revTPSS run on Ti3NbN (Pm-3m, No. 221) finished: electronic density of states near the Fermi level (within about 0.2 eV) = 0.569 states/eV per atom
TASK run on Na2ZnSiSe4 (I-4) finished: electron band mass = 0.43 m_0
GGA-PBEsol run on Mn2CrGeS6 (R3, No. 146), +4.5% uniaxial strain along [0001], other dimensions held finished: computed band gap = 0.00 eV
r²SCAN run on MgCu2GeTe4 (Amm2) finished: electronic density of states near the Fermi level (within about 0.4 eV) = 0.367 states/eV per atom, total-energy difference E − E(ordered I-42m) = 54.59 meV atom⁻¹
PET-OMAD-S+D3(BJ) (machine-learned potential) run on CS2 (P42/mnm, No. 136), at 0.5 GPa finished: lowest q = 0 optical phonon frequency ν_opt (minus sign if imaginary) = 74.79 cm-1
PET-MAD-S 1.6 (machine-learned potential) run on CdAsP (C2, No. 5) (remark: doubtful: it relaxed to a cell whose proportions differ from the given one's by over 8%) finished: formation energy from the elements = 0.12 eV/atom
r²SCAN run on Ge3SiC (Ima2, No. 46) finished: cell volume per atom = 17.9 Å³/atom
r²SCAN-L run on TaPd12 (Im-3) finished: cell volume per atom = 16.0 Å³/atom
GGA-PBEsol run on Ca2CuO3 (Immm, No. 71), at 5 GPa finished: cell volume per atom = 11.7 Å³/atom; vs experimental value: Ca2CuO3 (Immm) at ambient pressure: volume = 12.56 Å³/atom (diffraction)
r²SCAN+D3(BJ) run on C16H11ClO (P1), -1% biaxial strain in the (001) plane finished: length of lattice vector a = 3.783 angstrom, unit-cell parameter b = 6.368 angstrom, cell length c = 12.20 angstrom, mass density = 1.488 g/cm3, avg. NN distance rNN = 1.168 angstrom, shortest Cl–X distance (X in the first shell) = 1.735 angstrom; vs experimental value: C16H11ClO (P1): a = 3.865, b = 6.523, c = 12.17 Å (single crystal, 100 K, single-crystal X-ray diffraction, on the paper's own axes)
HSE run on Au6CdPb (Pmm2, No. 25) finished: cell volume per atom = 19.3 Å³/atom
GGA-PBEsol run on InGaO3 II, +2.25% shear strain between [1-100] and [0001] finished: strain energy = 1.686 meV atom⁻¹, shear component of the stress tensor = 2.077 GPa